InNi2Sb [Fm-3m], at 4 GPa
functional: DFT (PBEsol)
lattice constant a: 6.240 Å
density: 9.677 g/cm³
mean distance to the nearest neighbour: 2.702 Å

In8P7As [R3], -3.6% uniaxial strain along [0001]
functional: r2SCAN meta-GGA
lattice constant a: 10.37 Å
lattice constant c: 12.10 Å
density: 5.354 g/cm³
mean distance to the nearest neighbour: 2.533 Å
shortest distance from As to its first shell of neighbours: 2.583 Å
longest distance from As to its first shell of neighbours: 2.676 Å

Sn2Zr3Ca3C2 [P-4m2]
functional: DFT (PBEsol)
lattice constant a: 4.683 Å
lattice constant c: 9.370 Å
density: 5.295 g/cm³
mean distance to the nearest neighbour: 2.500 Å
shortest distance from C to its first shell of neighbours: 2.213 Å
longest distance from C to its first shell of neighbours: 2.472 Å

Ti3HfO8 [Cmmm]
functional: r2SCAN meta-GGA
lattice constant a: 6.559 Å
lattice constant b: 6.604 Å
lattice constant c: 6.057 Å
density: 5.697 g/cm³
mean distance to the nearest neighbour: 1.967 Å
shortest distance from Ti to its first shell of neighbours: 1.946 Å

LiNbO2 (lithium niobite) [P3m1], at 6 GPa
functional: PBE+D3(BJ)
lattice constant a: 2.858 Å
lattice constant c: 21.07 Å
density: 5.875 g/cm³
mean distance to the nearest neighbour: 2.041 Å
shortest distance from O to its first shell of neighbours: 1.909 Å
longest distance from O to its first shell of neighbours: 2.145 Å

Cr4InAgSe8 [F-43m]
functional: DFT (PBEsol)
lattice constant a: 10.64 Å
density: 5.859 g/cm³
mean distance to the nearest neighbour: 2.512 Å
shortest distance from Ag to its first shell of neighbours: 2.558 Å
longest distance from Ag to its first shell of neighbours: 2.558 Å

white tin (tin)
functional: DFT (PBEsol)
lattice constant a: 5.825 Å
lattice constant c: 3.167 Å
density: 7.336 g/cm³
mean distance to the nearest neighbour: 3.018 Å
shortest distance from Sn to another atom: 3.018 Å
experiment: a = 5.83, c = 3.18 Å (tetragonal, 298 K), density 7.3 g/cm³ (white tin (β, body-centred tetragonal))

SnCdCu2O4 [P-3m1], +1.6% biaxial strain in the (11-20) plane
functional: r2SCAN meta-GGA
lattice constant a: 3.435 Å
lattice constant c: 11.73 Å
density: 5.952 g/cm³
mean distance to the nearest neighbour: 1.918 Å
shortest distance from Sn to its first shell of neighbours: 2.206 Å
longest distance from Sn to its first shell of neighbours: 2.236 Å

CdI2-type platinum diselenide
functional: PBE+D3(BJ)
lattice constant a: 3.772 Å
lattice constant c: 4.806 Å
density: 9.902 g/cm³
mean distance to the nearest neighbour: 2.527 Å
shortest distance from Pt to its first shell of neighbours: 2.527 Å
longest distance from Pt to its first shell of neighbours: 2.527 Å
experiment: a = 3.728, c = 5.081 Å (1T), density 9.53 g/cm³

spinel Y2CdS4 [Fd-3m], at 1.5 GPa
functional: r2SCAN meta-GGA
lattice constant a: 11.17 Å
density: 3.988 g/cm³
mean distance to the nearest neighbour: 2.595 Å
shortest distance from Y to its first shell of neighbours: 2.722 Å
longest distance from Y to its first shell of neighbours: 2.722 Å
change in volume: -2.078 %
experiment: Y2CdS4 (spinel, Fd-3m) at ambient pressure: a = 11.196 Å, density 3.94 g/cm³ (X-ray density)

Mg2GeSiN4 [Pc], +0.75% uniaxial strain along [010]
functional: DFT (PBE)
lattice constant a: 5.122 Å
lattice constant b: 5.469 Å
lattice constant c: 8.306 Å
density: 3.715 g/cm³
mean distance to the nearest neighbour: 1.855 Å
shortest distance from Mg to its first shell of neighbours: 2.072 Å

Nb6W [Fmmm], -1.2% uniaxial strain along [100]
functional: DFT (PBEsol)
lattice constant a: 3.206 Å
lattice constant b: 4.575 Å
lattice constant c: 32.59 Å
density: 10.30 g/cm³
mean distance to the nearest neighbour: 2.778 Å
shortest distance from W to its first shell of neighbours: 2.757 Å

WNbTaC3 [Imm2]
functional: DFT (PBE)
lattice constant a: 3.140 Å
lattice constant b: 4.450 Å
lattice constant c: 9.429 Å
density: 12.45 g/cm³
mean distance to the nearest neighbour: 2.211 Å

Ni6PtFe [P4/mmm]
functional: DFT (PBEsol)
lattice constant a: 3.549 Å
lattice constant c: 7.073 Å
density: 11.24 g/cm³
mean distance to the nearest neighbour: 2.466 Å
shortest distance from Ni to its first shell of neighbours: 2.452 Å
longest distance from Ni to its first shell of neighbours: 2.560 Å

V (vanadium) [Im-3m]
functional: DFT (PBEsol)
lattice constant a: 2.959 Å
density: 6.532 g/cm³
mean distance to the nearest neighbour: 2.562 Å
shortest distance from V to its first shell of neighbours: 2.562 Å
longest distance from V to its first shell of neighbours: 2.562 Å
experiment: a = 3.028 Å (polycrystal, wire, before zinc uptake, X-ray diffraction), density 5.96 g/cm³ (bcc, 298 K)

CoMnLi2As2 [P-4m2], -2.4% biaxial strain in the (001) plane
functional: DFT (PBE)
lattice constant a: 3.725 Å
lattice constant c: 6.369 Å
density: 5.217 g/cm³
mean distance to the nearest neighbour: 2.504 Å
longest distance from Co to its first shell of neighbours: 2.842 Å